{"formula": "AlBi2FeO6", "sg": "P4/mmm", "xc": "CHGNet 0.3.0 (machine-learned potential)", "remark": "without LO-TO splitting", "ω_max(Γ) [cm^-1]": 637}
{"formula": "As2CdHfO8", "sg": "I-4m2", "xc": "GGA-PBEsol", "volume per atom [Å³/atom]": 12.2}
{"formula": "layered lithium nickel oxide", "case": "at a pressure of 5 GPa", "xc": "GGA-PBE", "N(E) within ~0.2 eV of E_F [states/eV per atom]": 0.610, "⟨v_F⟩ [10⁵ m/s]": 1.619, "spin polarization ratio near the Fermi energy [%]": 99.99, "maximum atom-resolved spin moment [Bohr magnetons]": 0.766}
{"formula": "MgP2SnS6", "case": "sheet, +1.6% biaxial strain in its plane", "xc": "HSE06@PBE", "calculated minimum direct band gap [eV]": 3.186}
{"formula": "InN3Sc2", "sg": "C2/m", "xc": "GGA-PBEsol", "direction-averaged hole mass m_h (harmonic mean) [m_e]": 0.427}
{"formula": "β-silicon carbide", "case": "ε_[001] = -2.4%, uniaxial", "xc": "GGA-PBEsol", "electron effective mass [m_e]": 0.29, "lab value": "unstrained SiC (3C, F-43m): electron mass 0.32 m_e (conductivity)"}
{"formula": "HfO8Sn3", "sg": "Pmmm", "xc": "GGA-PBE", "unit cell dimension a [angstrom]": 3.232, "lattice parameter b [angstrom]": 6.840, "c-axis length [angstrom]": 6.867, "mass density [g/cc]": 7.248, "average nearest-neighbor distance ⟨d_NN⟩ [angstrom]": 2.092, "distance from hafnium to the closest atom in its first coordination shell [angstrom]": 2.087}
{"formula": "Fe6NiPt", "sg": "P4/mmm", "xc": "PET-OMat-S (machine-learned potential)", "remark": "doubtful: it relaxed to a cell whose proportions differ from the given one's by over 8%", "lowest optical phonon frequency at Γ (imaginary shown as negative) [cm^-1]": 112.8}
{"formula": "AlGa3O6", "sg": "Cm", "case": "(100) in-plane biaxial strain of +1%, no out-of-plane cell relaxation", "xc": "GLLB-SC", "remark": "doubtful", "direction-averaged hole mass m_h (harmonic mean) [m_e]": 4.653}
{"formula": "Nb3Si", "sg": "Pm-3m", "xc": "PET-OMAD-S (machine-learned potential)", "remark": "doubtful: the cell is unstable against strain in DFT", "single-crystal elastic constant C11 [GPa]": 146.0, "single-crystal elastic constant C12 [GPa]": 194.0, "single-crystal elastic constant C44 [GPa]": 110.5}
{"formula": "GeSi3", "sg": "P3m1", "case": "-2% biaxial strain in the (10-10) plane", "xc": "Tersoff (force field)", "remark": "without LO-TO splitting", "ω_max(Γ) [cm^-1]": 540, "lab value": "Si0.75Ge0.25 (diamond-type random alloy, Fd-3m): highest zone-centre phonon 502 cm⁻¹ (film, 300 K, Raman scattering)"}
{"formula": "AlBi2O6Ru", "sg": "Fm-3m", "case": "at a pressure of 8 GPa", "xc": "PET-OMat-S (machine-learned potential)", "volume per atom [Å³/atom]": 11.2}
{"formula": "Ge2NiTi", "sg": "Pmn21", "case": "(001) biaxial strain, ε = -0.75%", "xc": "SevenNet-l3i5 (machine-learned potential)", "volume per atom [Å³/atom]": 14.6}
{"formula": "C4NbTaVZr", "sg": "R3m", "case": "(0001) biaxial strain, ε = +1%", "xc": "GGA-PBEsol", "unit cell dimension a [angstrom]": 3.164, "c-axis length [angstrom]": 30.35, "mass density [g/cc]": 8.786, "average nearest-neighbor distance ⟨d_NN⟩ [angstrom]": 2.200, "distance from zirconium to the closest atom in its first coordination shell [angstrom]": 2.283, "distance from Zr to its farthest first-shell neighbor [angstrom]": 2.308}
{"formula": "α-cesium lead iodide", "sg": "Pm-3m", "xc": "GGA-PBEsol", "volume per atom [Å³/atom]": 49.0, "lab value": "CsPbI3 (Pnma): volume 44.51 Å³/atom (295 K, diffraction)"}
{"formula": "Ga4N", "sg": "Pm-3m", "xc": "vdW-DF-C09", "N(E) within ~0.2 eV of E_F [states/eV per atom]": 0.468}